In2O3 (C2/m), +1.5% biaxial strain in the (001) plane | PBEsol | calculated band gap: 0.42 eV [expt.: unstrained In2O3 (cubic bixbyite, Ia-3): optical gap 3.75 eV]
V3Si4Ge2 (C2) | HSE06 (remark: doubtful: it includes the strain energy of another functional's geometry) | E_f: -0.39 eV per atom
C8H18N2Te4 (C2/m) | r2SCAN+D3(BJ) | me*: 1.00 m0
CoIrAgAl3 intermetallic (I4/mmm) | LDA | near-Fermi-level density of states (DOS, window half-width ≈ 0.4 eV): 0.378 states/eV per atom
strontium calcium tin oxide (SrCaSnO4) (Cmcm) | HSE06 | E_f: -2.44 eV per atom
Fe7Sn (I4/mmm), -1% uniaxial strain along [001] | PBEsol | lattice parameter a: 4.038 Å | c: 11.78 Å | mass per unit volume: 8.811 g/cc | ⟨dNN⟩: 2.463 Å | minimum first-shell coordination distance d_min of Sn: 2.576 Å | maximum first-shell bond length around tin: 2.943 Å
MnSb2O6 (P-31m) | N12 | highest spin magnetic moment among all atomic sites: 4.474 μB [expt.: MnSb2O6 (P321): ordered moment 4.12 μB (for Mn, 6 K, neutron powder diffraction)]
ScRu2BP (Cmcm) | PBEsol | near-Fermi-level density of states (DOS, window half-width ≈ 0.2 eV): 0.469 states/eV per atom | GH: 64.28 GPa | VRH-averaged elastic modulus E: 174.6 GPa | Voigt-Reuss-Hill Poisson ratio ν_VRH: 0.358 | longitudinal wave speed cL in a polycrystal: 6.509 km s⁻¹ | transverse sound velocity vt of the polycrystalline aggregate: 3.057 km s⁻¹
Sc4CSeS2 (P-1) | PET-OMAD-S (machine-learned potential) | E_f: -1.67 eV per atom
Al3Cu2CoZrScLi (Pm) | PET-OMat-S (machine-learned potential) | cell volume per atom: 15.9 Å^3/atom
FeIr4 intermetallic (C2/m), ε_biax = -2% in the (001) plane | PBEsol | near-Fermi-level density of states (DOS, window half-width ≈ 0.4 eV): 0.956 states/eV per atom | highest spin magnetic moment among all atomic sites: 2.207 μB | ΔE vs. the undeformed cell: 22.75 meV/atom | average in-plane stress (σxx + σyy)/2 (tensile > 0): -13.94 GPa
chromium bismuth oxide (CrBiO3) (Pm-3m) | vdW-DF | near-Fermi-level density of states (DOS, window half-width ≈ 0.4 eV): 0.311 states/eV per atom | highest spin magnetic moment among all atomic sites: 2.454 μB [expt.: CrBiO3 (C2/c): ordered moment 2.55 μB (for Cr, by neutron diffraction)]